Relaxed structures from a DFT study of AlP (F-43m) with C on 1.56% of the P sites (3.8×10²⁰ cm⁻³); periodic array of neutral dopants, at the undoped r2SCAN lattice

They can include metastable forms, forms that only their symmetry keeps from distorting, and reference structures, such as a clean host or a free molecule. Many lattices were held, and may come from another functional.

A doped cell (64 Al, 1 C and 63 P atoms), relaxed in r2SCAN on the undoped crystal's lattice:
128
Lattice="0 10.9567 10.9567 10.9567 0 10.9567 10.9567 10.9567 0" pbc="T T T"
Al 5.477 5.477 -0.001
Al 8.219 8.219 -0.001
P 1.37 1.37 1.358
P 4.106 4.106 1.367
P 6.848 6.848 1.37
P 9.59 9.59 1.367
Al 2.736 0.003 2.732
Al 0.003 2.736 2.732
Al 8.219 5.477 2.74
Al 5.477 8.219 2.74
P 4.11 1.369 4.108
P 1.369 4.11 4.108
P 6.851 4.106 4.111
P 9.59 6.845 4.111
P 4.106 6.851 4.111
P 6.845 9.59 4.111
P 12.327 9.586 4.108
P 9.586 12.327 4.108
Al 5.485 0.003 5.482
Al 2.741 2.741 5.477
Al 0.003 5.485 5.482
Al 5.482 5.482 5.479
Al 8.214 8.214 5.479
Al 13.693 8.211 5.482
Al 10.955 10.955 5.477
Al 8.211 13.693 5.482
P 6.859 1.37 6.848
P 4.11 4.11 6.849
P 12.326 6.837 6.848
P 1.37 6.859 6.848
P 9.586 9.586 6.849
P 15.067 9.586 6.847
P 6.837 12.326 6.848
P 12.326 12.326 6.848
P 9.586 15.067 6.847
P 9.642 4.054 6.866
P 6.848 6.848 6.858
P 4.054 9.642 6.866
Al 5.485 2.736 8.214
Al 8.247 5.449 8.207
Al 2.736 5.485 8.214
Al 5.449 8.247 8.207
Al 10.96 8.211 8.214
Al 8.211 10.96 8.214
Al 13.697 10.955 8.219
Al 10.955 13.697 8.219
P 9.642 1.387 9.532
P 12.309 4.054 9.532
P 1.387 9.642 9.532
P 4.054 12.309 9.532
P 6.852 4.107 9.586
P 9.589 6.844 9.586
P 15.063 6.845 9.585
P 4.107 6.852 9.586
P 6.844 9.589 9.586
P 12.325 9.586 9.588
P 17.808 9.59 9.585
P 9.586 12.325 9.588
P 15.067 12.327 9.588
P 6.845 15.063 9.585
P 12.327 15.067 9.588
P 9.59 17.808 9.585
Al 8.247 2.728 10.927
Al 10.968 5.449 10.927
Al 2.728 8.247 10.927
Al 5.449 10.968 10.927
Al 5.478 5.478 10.956
Al 8.218 8.218 10.956
Al 13.695 8.214 10.96
Al 10.96 10.96 10.964
Al 16.439 10.958 10.96
Al 8.214 13.695 10.96
Al 13.693 13.693 10.964
Al 10.958 16.439 10.96
P 9.589 4.107 12.322
P 6.848 6.848 12.326
P 12.316 6.848 12.326
P 4.107 9.589 12.322
P 9.589 9.589 12.331
P 15.063 9.59 12.329
P 6.848 12.316 12.326
P 12.326 12.326 12.338
P 17.805 12.336 12.326
P 9.59 15.063 12.329
P 15.064 15.064 12.331
P 12.336 17.805 12.326
Al 8.218 5.478 13.696
Al 13.695 5.482 13.692
Al 5.478 8.218 13.696
Al 10.968 8.247 13.726
Al 8.247 10.968 13.726
Al 13.698 10.955 13.724
Al 19.171 10.958 13.692
Al 5.482 13.695 13.692
Al 10.955 13.698 13.724
Al 16.405 13.685 13.726
Al 13.685 16.405 13.726
Al 10.958 19.171 13.692
P 9.589 6.852 15.067
P 6.852 9.589 15.067
P 12.309 9.642 15.121
P 9.642 12.309 15.121
P 15.01 12.344 15.121
P 12.344 15.01 15.121
P 17.8 15.064 15.067
P 15.064 17.8 15.067
Al 8.247 8.247 16.446
Al 13.698 8.245 16.433
Al 16.407 10.955 16.433
Al 8.245 13.698 16.433
Al 10.955 16.407 16.433
Al 16.405 16.405 16.446
Al 11.165 11.165 16.643
Al 13.488 13.488 16.643
P 9.642 9.642 17.787
C 12.326 12.326 17.805
P 15.01 15.01 17.787
P 17.805 17.805 17.794
Al 13.488 11.165 18.966
Al 11.165 13.488 18.966
Al 10.955 8.245 19.176
Al 8.245 10.955 19.176
Al 16.407 13.698 19.176
Al 13.698 16.407 19.176
Al 19.171 16.439 19.173
Al 16.439 19.171 19.173
Al 10.955 10.955 21.886
Al 13.698 13.698 21.886
